We ran optB86b-vdW on hexagonal MoPd$_7$ (P-6m2, hexagonal) and found that its electronic density of states near the Fermi level (within about 0.2 eV) is 0.931 states/eV per atom.
When orthorhombic Cu$_3$Pb (Pmmn, orthorhombic) is calculated with r2SCAN, the electronic density of states near the Fermi level (within about 0.2 eV) is 0.281 states/eV per atom.
Experimentally, CoPt (P4/mmm) has an ordered moment of 1.7 μB (for Co, on a powder). When fct CoPt (-2.25% biaxial strain in the (001) plane) is calculated with PBEsol, the electronic density of states near the Fermi level (within about 0.2 eV) is 0.993 states/eV per atom, the average band velocity magnitude at E$_F$ is 4.140 10⁵ m/s, the spin polarisation near the Fermi level is -59.91 %, the largest atomic spin magnetic moment is 1.825 μ_B and the mean biaxial stress (tension positive) is -11.08 GPa.
When cubic HfNbF$_6$ (Fm-3m, cubic) is calculated with PBEsol (remark: doubtful: a missing or small moment may come from starting with too little spin, or none), the electronic density of states near the Fermi level (within about 0.2 eV) is 1.211 states/eV per atom.
When hexagonal HfO (P-62m, hexagonal) is calculated with r2SCAN, the electronic density of states near the Fermi level (within about 0.2 eV) is 0.024 states/eV per atom.
When trigonal AuNiIn$_2$ (P3m1, trigonal) is calculated with LDA, the electronic density of states near the Fermi level (within about 0.2 eV) is 0.489 states/eV per atom.
We ran PBEsol on trigonal NbWMoSe$_6$ (P3m1, trigonal) and found that its electronic density of states near the Fermi level (within about 0.2 eV) is 0.310 states/eV per atom.
We ran LDA on orthorhombic MgPd$_3$ (Pmmn, orthorhombic) and found that its electronic density of states near the Fermi level (within about 0.2 eV) is 0.786 states/eV per atom.